hexagonal Rb<sub>3</sub>TeSe<sub>2</sub>(21-30) surface [P-62m, no. 189] by r²SCAN+rVV10 (remark: may be polar) -> E<sub>surf</sub> 0.31 J/m2
tetragonal Zn<sub>2</sub>GeSe<sub>4</sub> [I-4, no. 82] by r2SCAN -> ε<sub>inf</sub> 7.19, frequency of the lowest Γ-point optical mode 77 cm^-1, highest phonon frequency at Γ with the non-analytical term correction 299 cm^-1, mean polar phonon frequency 161 cm^-1
ScPt2 [Fd-3m] by r²SCAN, from the Fermi surface -> average plasma frequency ω<sub>p</sub> 3.90 eV
orthorhombic Sc<sub>6</sub>Co<sub>5</sub> [Immm, no. 71] by r2SCAN -> magnetic moment per atom 0.00 μ_B/atom
α-Li<sub>3</sub>BN<sub>2</sub> by r2SCAN -> formation energy -0.96 eV/atom; vs experiment: formation enthalpy = -534.5 kJ/mol, or -0.9233 eV/atom (high-temperature oxide melt drop solution calorimetry)
monoclinic Th<sub>5</sub>Rh<sub>2</sub> [C2/c, no. 15] by r2SCAN -> density 11.55 g/cc, E<sub>hull</sub> (compound itself excluded from the hull) 42 meV/atom, atomisation energy per atom 6.34 eV/atom, density of states at the Fermi level 1.07 per eV per atom
triclinic BaGa<sub>2</sub>GeS<sub>6</sub> [P1, no. 1] by HSE06 -> formation energy -1.06 eV/atom
monoclinic FeNbTe<sub>3</sub> [P2<sub>1</sub>/m, no. 11] by r2SCAN -> atomic volume 28.3 Å³/atom
orthorhombic TiS<sub>5</sub> [Cmcm, no. 63] by rev-vdW-DF2 -> magnetic moment per atom 0.00 μ_B/atom
Ti2NbBi [P4/mmm] by r²SCAN, for the best-conducting or the mean polarisation (remark: above a zero of ε1 at 0.57 eV that is too damped to count) -> first plasmon energy E<sub>p</sub> (best-conducting or mean polarisation) 17.56 eV
chalcopyrite LiInTe<sub>2</sub> by phonons at Γ and the response to a field (r²SCAN+rVV10) -> total (electronic + ionic) dielectric constant passed to AMSET 9.0, effective polar-optical-phonon (POP) energy 21 meV
tetragonal Sc<sub>2</sub>TiIr<sub>5</sub>B<sub>2</sub> [P4/mbm, no. 127] by r²SCAN+rVV10 -> B<sub>0</sub> 259 GPa
orthorhombic K<sub>2</sub>CuAs [Cmcm, no. 63] by HSE06 -> calculated minimum vertical gap between the valence and conduction bands 1.92 eV, calculated fundamental gap including spin–orbit effects 1.76 eV, density 3.16 g/cc, E<sub>hull</sub> (compound itself excluded from the hull) -25 meV/atom
trigonal ScTi<sub>2</sub>N<sub>3</sub> [P-3m1, no. 164] by r2SCAN -> magnetic moment per atom 0.00 μ_B/atom
rock-salt ScSb [Fm-3m] by r2SCAN -> G 41 GPa, Young's modulus (Y) 103 GPa
orthorhombic Sc<sub>4</sub>GaTe [Pnma, no. 62] by r2SCAN (remark: the magnetic order is undecided) -> largest atomic magnetic moment 0.35 μB, saturation magnetisation μ_0M_s 0.00 T, Fermi-level spin polarization magnitude 0.00 %, E(lowest non-FM order) − E(FM) -8 meV per magnetic atom